Calculations on Au2SiP2 [Cmcm] with PET-OMat-S (machine-learned potential) yield a formation energy of 0.1 eV/atom.
Calculations on a two-dimensional structure of VWS4 [C2/m] (3 ML) with PBE+D3(BJ) yield a density of states within about 0.2 eV of the Fermi level of 0.498 states/eV per atom.
Calculations on Ni3GeSi2 [Pmmn] with PW91 yield a calculated band gap of 0.0 eV.
Calculations on PtZrSiGe [Pmm2] with r2SCAN meta-GGA (remark: doubtful: it includes the strain energy of another functional's geometry) yield a formation energy of -0.6 eV/atom.
With DFT (PBE), we obtain for the (100) surface of WTaO4 [P-421m] (7.5 Å film) a density of states within about 0.2 eV of the Fermi level of 0.168 states/eV per atom.
With DFT (PBEsol), we obtain for the Sn4Cu (110) surface [Ccce] (8.5 Å thick) a density of states within about 0.2 eV of the Fermi level of 0.423 states/eV per atom.
Calculations on a Zn_In center in HInO2 [Pmn21] (site fraction 1/8) with PBEsol0 yield a calculated gap between filled and empty levels of 0.000 eV, a net spin moment of the cell of 1 μB and a largest spin moment on one atom of 0.214 μB.
Calculations on a neutral N_i center in β-Sn3N4 (calculated in a cell of 28 atoms) with r2SCAN meta-GGA yield a calculated widest gap near the Fermi level of 0.596 eV and a calculated gap between filled and empty levels of 0.000 eV. In the lab, undoped Sn3N4 (Fd-3m) shows a band gap of 1.6 eV (powder, soft X-ray absorption and emission spectroscopy).